Calculations on monoclinic AlSr<sub>2</sub> (space group C2/m, monoclinic) with r²SCAN yield a formation enthalpy of -0.15 eV atom⁻¹.
Calculations on rhombohedral BCuS (space group R3m, rhombohedral) with r²SCAN yield an electronic dielectric permittivity ε<sub>el</sub> (r2SCAN meta-GGA) of 18.29.
Calculations on GdNiO3 (space group Pnma) with r2SCAN+U (remark: the magnetic order is undecided) yield a max. atomic moment of 6.86 μB, a magnetisation μ<sub>0M</sub> of 1.72 T and an energy gain of the FM state over the most stable alternative spin configuration of 1 meV per magnetic atom. Experimentally, it has a saturation moment per atom of 1.5 μB (powder, in a saturating field, 2 K, magnetization to 14 T).
Calculations on the (031) orthorhombic La<sub>6</sub>N<sub>9</sub>Ru<sub>2</sub>Ti surface (space group Immm, orthorhombic) with r²SCAN yield a workfunction of 2.06 eV.
Calculations on orthorhombic HfIr (space group Cmcm, orthorhombic) with r2SCAN, with independent particles yield a film extinction coefficient at 193 nm of 2.57, an index of refraction of the film at 193 nm of 1.94 and a layer thickness d (OD = 3, λ = 193 nm) of 41 nm.
Calculations on tetragonal K<sub>16</sub>Na<sub>2</sub>Ni<sub>9</sub>O<sub>18</sub> (space group I4/mmm, tetragonal) with r2SCAN+U yield a total magnetic moment per atom of 0.00 μB/atom.
With r²SCAN, we obtain for tetragonal GeIr<sub>3</sub> (space group I4/mcm, tetragonal) a total magnetic moment per atom of 0.00 μB/atom.
With r²SCAN, we obtain for trigonal Be<sub>2</sub>F<sub>8</sub>K<sub>3</sub>Na (space group P-3m1, trigonal) an atomic volume of 13.7 Å³/atom.
Calculations on hexagonal C<sub>3</sub>ReW<sub>2</sub> (space group P-62c, hexagonal) with r²SCAN yield an atomic volume of 10.2 Å³/atom.
Calculations on ScInSe3 (space group R3m) with HSE06 yield a formation enthalpy of -1.27 eV atom⁻¹.
Calculations on cubic Ag<sub>3</sub>Se<sub>4</sub>Ta (space group P-43m, cubic) (temperature: 900, bands: hse06, carriers: electrons, doping: 19) with phonons at Γ and the response to a field (r2SCAN+rVV10) yield an AMSET input static dielectric constant ε<sub>0</sub> of 5.5 and an effective polar optical phonon energy of 23 meV.
Calculations on rhombohedral Pt<sub>3</sub>Te<sub>4</sub> (space group R3m, rhombohedral) with r2SCAN+rVV10 yield a total magnetic moment per atom of 0.00 μB/atom.
With rev-vdW-DF2, we obtain for In4Te2Se3 (space group P-3m1) a ρ<sub>calc</sub> of 6.34 g cm⁻³, an energy relative to competing phases of 24 meV/atom and a density of states at the Fermi level of 0.28 per eV per atom.
With r2SCAN+U, we obtain for Bi2MgCo2O8 (space group C2/m) a calculated E<sub>g</sub>^dir of 0.40 eV.
With HSE06, we obtain for tetragonal NbO<sub>4</sub>Si (space group I4<sub>1</sub>/amd, tetragonal) a calculated band-gap energy of 2.26 eV.
Calculations on orthorhombic As<sub>2</sub>Be<sub>3</sub>Se<sub>2</sub>Si (space group Pmc2<sub>1</sub>, orthorhombic) with HSE06 yield a HSE06 conduction-band complexity factor of 4.1, an effective mass m* of electrons along the axis of smallest mass from the HSE06 hybrid functional of 0.21 m_0, a maximum eigenvalue of the electron effective mass tensor at the HSE06 level of 1.25 m_0, a smallest HSE06 direct gap between the first and second conduction bands near the band edge of 0.17 eV, an assured Fermi surface complexity factor for electrons from HSE06 of 2.8 and an assured DOS mass m<sub>d</sub>* for electrons from HSE06 of 0.65 m_0.
With r²SCAN, we obtain for cubic dizirconium carbide an atomic volume of 17.5 Å³/atom.
Calculations on ZnSc2S4 (space group Fd-3m) with r²SCAN yield a ρ<sub>calc</sub> of 3.26 g cm⁻³ and an energy relative to competing phases of 2 meV/atom.
With r2SCAN+rVV10, we obtain for the (121) orthorhombic S<sub>3</sub>Si<sub>2</sub>Te surface (space group P222<sub>1</sub>, orthorhombic) a γ<sub>surf</sub> of 0.67 J/m2.
With Meep, on r2SCAN+rVV10 with the gap of HSE06, we obtain for monoclinic ZnSb<sub>2</sub>O<sub>4</sub> (zinc antimonite) (space group P2<sub>1</sub>/c, monoclinic) a polarization extinction ratio (PER) of the wire grid at 193 nm of 40.9 dB and a transmission of the wire grid at 193 nm of 28 %.
With r2SCAN+rVV10, we obtain for Sb2TeS2 (space group R-3m) a total magnetic moment per atom of 0.00 μB/atom.
Calculations on triclinic CrMn<sub>2</sub>O<sub>8</sub>Ti<sub>2</sub> (space group P1, triclinic) with r2SCAN+U yield a ρ<sub>calc</sub> of 4.70 g cm⁻³ and an energy relative to competing phases of 55 meV/atom.
Calculations on tetragonal N<sub>2</sub>PTl (space group I-42d, tetragonal) with r²SCAN yield a ρ<sub>calc</sub> of 8.43 g cm⁻³, an energy relative to competing phases of 175 meV/atom and a cohesion energy of 3.93 eV atom⁻¹.
Calculations on the (141) orthorhombic B<sub>4</sub>Re<sub>4</sub>Ta<sub>7</sub> surface (space group Immm, orthorhombic) with r²SCAN yield a γ<sub>surf</sub> of 3.51 J/m2.